Simulation summary

When Ag<sub>2</sub>BaGeSe<sub>3</sub>S in P1 is calculated with r2SCAN+rVV10, the RMS atomic displacement (Ag, a axis, 298 K) is 0.175 Å, the √⟨u_b²⟩ of Ag at 298 K is 0.171 Å, the u<sub>rms</sub> of Ag along c at 298 K is 0.182 Å, the RMS atomic displacement (Ba, a axis, 298 K) is 0.117 Å, the √⟨u_b²⟩ of Ba at 298 K is 0.123 Å and the u<sub>rms</sub> of Ba along c at 298 K is 0.115 Å.

We ran r²SCAN on GaZnMn<sub>2</sub> in Pmmn and found that its per-atom electron population of the occupied Mn(3d) states is 5.7, its centroid of the occupied Mn 3d PDOS (E<sub>F</sub> = 0) is -2.92 eV, its per-atom electron population of the occupied Zn(3d) states is 9.9, its centroid of the occupied Zn 3d PDOS (E<sub>F</sub> = 0) is -7.68 eV, its per-atom electron population of the occupied Ga(4s) states is 1.4 and its centroid of the occupied Ga 4s PDOS (E<sub>F</sub> = 0) is -7.23 eV.

When Ba<sub>5</sub>P<sub>3</sub> in P6<sub>3</sub>/mcm is calculated with r2SCAN+rVV10, the ΔE<sub>f</sub> is -1.19 eV/atom.

When holes in Pd<sub>3</sub>SrO<sub>4</sub> in Pm-3n is calculated with HSE06 with spin–orbit coupling, the thermoelectric power at 300 K and a carrier density of 1e+18 cm⁻³ is 444 uV/K, the thermoelectric power at 300 K and a carrier density of 1e+19 cm⁻³ is 321 uV/K, the thermoelectric power at 300 K and a carrier density of 1e+20 cm⁻³ is 174 uV/K and the thermoelectric power at 300 K and a carrier density of 1e+21 cm⁻³ is 109 uV/K.

In the lab, Ti2Sr3O7 (I4/mmm) shows a band gap of 3.14 eV (powder, UV-visible diffuse reflectance). When Ruddlesden–Popper Ti<sub>2</sub>Sr<sub>3</sub>O<sub>7</sub> (on the r2SCAN structure) is calculated with G₀W₀@PBE, the calculated electronic band gap is 3.67 eV.

When ZrPt<sub>2</sub>Ge in Cmcm is calculated with r²SCAN, the EFG V<sub>zz</sub> (Pt) is 8.74 ×10²¹ V/m² and the EFG asymmetry parameter η at the Pt site is 0.87.

When TiF<sub>2</sub> in Pc is calculated with r2SCAN+U+rVV10, the average Bader volume of Ti is 10.4 Å^3 and the average Bader volume of F is 12.9 Å^3.

We ran r2SCAN+rVV10 with HSE06 band edges on a PbFI/BiClTe van der Waals heterostructure and found that its E<sub>c</sub>(PbFI) - E<sub>c</sub>(BiClTe) is 0.329 eV.

We ran r2SCAN+rVV10 shifted to the HSE06 gap on C<sub>16</sub>H<sub>11</sub>OCl in P1 and found that its V-number is 7.5.

When orthorhombic Ru<sub>4</sub>Si<sub>3</sub> (001)/tantalum nitride (10-10) (P-62m) is calculated with r2SCAN+rVV10, the interfacial work of separation is 3.74 J m-2, the shortest interatomic distance across the interface is 2.08 Å and the Φ(Ru<sub>4</sub>Si<sub>3</sub>) − Φ(TaN) is -0.09 eV.

We ran r2SCAN with HSE06 band edges on V on Ti's site in rutile TiO2 in P42/mnm (in the growth that favours it most) and found that its formation energy (E<sub>F</sub> = E<sub>g</sub>/2) is -0.01 eV.

When Nb<sub>2</sub>Sc<sub>5</sub>C<sub>5</sub> in C2/m is calculated with r²SCAN, the magnetic moment is 0.00 μB/atom.

When holes in Ta<sub>4</sub>Ag<sub>2</sub>O<sub>11</sub> in R-3c is calculated with HSE06 with spin–orbit coupling, the thermoelectric power at 300 K and a carrier density of 1e+21 cm⁻³ is 146 uV/K.

We ran r2SCAN with spin–orbit coupling on Pt<sub>6</sub>MnTi<sub>5</sub> in Immm and found that its Mn orbital magnetic moment (spin quantization axis along c) is 0.024 μ_B and its Mn orbital moment for magnetization along the b axis is 0.024 μ_B.

When melt-quenched amorphous As<sub>0.11</sub>Sb<sub>0.17</sub>Se<sub>0.61</sub>S<sub>0.11</sub> is calculated with r²SCAN, the static relative permittivity is 12.862.

When LaAu2Zn4 in P42/mnm is calculated with r²SCAN, the EFG V<sub>zz</sub> (Au) is 21.0 ×10²¹ V/m² and the EFG asymmetry parameter η at the Au site is 0.26.

We ran r2SCAN with HSE06 band edges on N on O's site in Sr4CaO5 in I4/m (site 2b at 0 0 0.5, in the growth that favours it most) and found that its formation energy at the VBM for charge state +1 is -0.21 eV, its formation energy at the VBM for charge state 0 is 1.09 eV and its formation energy at the VBM for charge state -1 is 3.67 eV.

We ran r2SCAN with HSE06 band edges on the point defect Ni<sub>At</sub> in GeAt<sub>4</sub>O<sub>12</sub> in P-1 (site 2i at 0.01 0.72 0.33, in equilibrium with the phases into which the crystal would decompose) and found that its formation energy at the VBM for charge state +1 is 2.14 eV, its formation energy at the VBM for charge state 0 is 3.03 eV, its formation energy at the VBM for charge state -1 is 4.74 eV, its formation energy at the VBM for charge state -2 is 6.02 eV and its formation energy at the VBM for charge state -3 is 7.97 eV.

When Mn<sub>2</sub>FeC<sub>6</sub>N<sub>6</sub> in P-31m (at 300 K) is calculated with r²SCAN, the a-axis κ<sub>ph</sub> within one 100 nm crystallite is 2.9 W m⁻¹ K⁻¹, the lattice thermal conductivity along the b axis within a single 100 nm grain is 2.9 W m⁻¹ K⁻¹ and the phonon thermal conductivity in the c direction inside one 100 nm grain is 3.2 W m⁻¹ K⁻¹.

We ran r²SCAN on Al<sub>2</sub>AuRhLa in P4/nmm and found that its EFG V<sub>zz</sub> (Au) is 4.30 ×10²¹ V/m², its EFG asymmetry parameter η at the Au site is 0.00, its absolute value of eQV_zz/h at the gold nucleus is 56.8 MHz and its max. NQR freq. (Au) is 28.4 MHz.

We ran r2SCAN with spin–orbit coupling on NiCoZr<sub>2</sub> in P2<sub>1</sub>/m and found that its orbital moment μ<sub>L</sub> of Co for spins parallel to [1 0 0.73] is 0.041 μ_B, its orbital moment μ<sub>L</sub> of Ni for spins parallel to [1 0 0.73] is 0.004 μ_B, its μ<sub>orb</sub> of Co (spins ∥ [1 0 −1]) is 0.037 μ_B and its μ<sub>orb</sub> of Ni (spins ∥ [1 0 −1]) is 0.001 μ_B.

We ran r2SCAN+rVV10 on InCe<sub>3</sub>K<sub>3</sub>Se<sub>8</sub> in R-3m and found that its absolute value of eQV_zz/h at the indium nucleus is 6.09 MHz and its max. NQR freq. (In) is 1.01 MHz.

We ran r2SCAN with HSE06 band edges on the point defect N<sub>O</sub> in TiHf<sub>3</sub>O<sub>8</sub> in I-42m (site 8i at 0.22 0.22 0.41, in the growth that favours it most) (remark: further charges may be stable) and found that its formation energy (E<sub>F</sub> = E<sub>g</sub>/2) is 1.96 eV.

When FeV<sub>3</sub>Zr<sub>2</sub> in R-3m is calculated with r²SCAN, the mean combined spin moment of each V atom and the polarization it induces is 0.66 μ_B and the mean combined spin moment of each Fe atom and the polarization it induces is 1.74 μ_B.

When olivine-type Mn2SiS4 in Pnma is calculated with r²SCAN, the lowest spin-wave speed c<sub>min</sub> is 2.6 km s⁻¹.

We ran r2SCAN with spin–orbit coupling on Ga<sub>2</sub>SrBa<sub>2</sub>As<sub>4</sub> in C2/m (remark: The undoped crystal's own electrons and holes change the coefficient by 10 μV/K or more up to 10¹⁸ per cm³ at 300 K, up to 10¹⁹ at 600 K and up to 10²⁰ at 900 K, and the second set's often at heavier doping and lower temperature too. Those values hang on the gap, and on giving electrons and holes the same relaxation time. r2SCAN usually makes a gap too narrow. HSE06 gives these bands a gap of 0.44 eV) and found that its 300 K thermoelectric power (TEP) without doping is -149 uV/K.

We ran r2SCAN+rVV10 on GaAu<sub>2</sub>Ba<sub>6</sub> in Fmmm and found that its N(E<sub>F</sub>) including spin-orbit coupling is 0.76 per eV per atom.

When Ni<sub>4</sub>CoTi<sub>5</sub> in P4/mmm is calculated with r2SCAN with spin–orbit coupling, the magnetocrystalline anisotropy K is -0.0057 MJ/m³ and the magnetic anisotropy energy (MAE) is -0.0048 meV per magnetic atom.

When InMnLaTe<sub>3</sub> in Cmcm is calculated with r2SCAN with spin–orbit coupling, the magnetocrystalline anisotropy K is 0.0081 MJ/m³ and the magnetic anisotropy energy (MAE) is 0.010 meV per magnetic atom.

We ran r²SCAN on TaIr3Ga2 in P4/mmm and found that its EFG V<sub>zz</sub> (Ta) is 3.18 ×10²¹ V/m², its absolute value of eQV_zz/h at the tantalum nucleus is 243 MHz and its max. NQR freq. (Ta) is 52.2 MHz.

We ran r²SCAN on Sr3Pt2Al9 in Immm and found that its EFG V<sub>zz</sub> (Pt) is 15.2 ×10²¹ V/m² and its EFG asymmetry parameter η at the Pt site is 0.28.

When AlB2-type CrB<sub>2</sub> is calculated with r2SCAN with spin–orbit coupling, the magnetocrystalline anisotropy K is 0.12 MJ/m³ and the magnetic anisotropy energy (MAE) is 0.018 meV per magnetic atom.